Calculated properties

ZnSiO$_{3}$ (space group Pnc2, orthorhombic)
functional: HISS
calculated lowest direct bandgap: 6.234 eV

MgZn$_{2}$SSe$_{2}$(11$\bar{2}$0) (space group P3m1, trigonal), slab thickness = 4.0 Å
functional: HSEsol
calculated lowest direct bandgap: 3.599 eV

Ca$_{2}$CdAsBi (space group Cmc2$_{1}$, orthorhombic)
functional: HSE
calculated lowest direct bandgap: 0.860 eV

SrInClBr$_{2}$(010) (space group P2$_{1}$/m, monoclinic), slab thickness = 9.4 Å
functional: HSE
calculated lowest direct bandgap: 4.277 eV

Al$_{5}$P$_{4}$Sb(100) (space group I$\bar{4}$, tetragonal), slab thickness = 17.7 Å
functional: BLYP+D3
calculated lowest direct bandgap: 1.240 eV

Y$_{2}$Te$_{3}$(100) (space group Fddd, orthorhombic), slab thickness = 8.6 Å
functional: HSE
calculated lowest direct bandgap: 1.570 eV

Al$_{2}$O$_{3}$ (space group C2/c, monoclinic)
functional: sX-LDA
calculated lowest direct bandgap: 6.219 eV
experiment: Al2O3 (α, R-3c): band gap 8.8 eV (direct)

MgGaNO(100) (space group Pca2$_{1}$, orthorhombic), slab thickness = 5.6 Å
functional: SOGGA
calculated lowest direct bandgap: 1.856 eV

SrRhO6I (space group P312), (11-20) surface, 10.4 Å film
functional: HISS+SOC
calculated lowest direct bandgap: 3.281 eV

Cd$_{2}$SnS$_{2}$Se(11$\bar{2}$0) (space group P3m1, trigonal), slab thickness = 7.9 Å
functional: GGA-PBEsol
calculated lowest direct bandgap: 0.464 eV

Pb4SnSSe4 (space group C2/m)
functional: HSE
calculated lowest direct bandgap: 0.510 eV

Al$_{2}$B$_{4}$N$_{5}$P (space group R3, rhombohedral)
functional: r²SCAN
calculated lowest direct bandgap: 2.074 eV

RbAlS$_{2}$(110) (space group Ama2, orthorhombic), slab thickness = 10.5 Å
functional: HSE12+SOC
calculated lowest direct bandgap: 3.921 eV

HfO$_{2}$(100) (space group Pbcn, orthorhombic), slab thickness = 9.8 Å
functional: HSEsol+SOC
calculated lowest direct bandgap: 5.553 eV
experiment: bulk HfO2 (monoclinic, P21/c): smallest direct gap 5.61 eV (powder, 300 K, diffuse reflectance)

CsHO (space group Pnma, orthorhombic)
functional: HISS+SOC
calculated lowest direct bandgap: 6.100 eV

ScBr$_{2}$I (space group C2/m, monoclinic)
functional: DFT-LDA
calculated lowest direct bandgap: 2.480 eV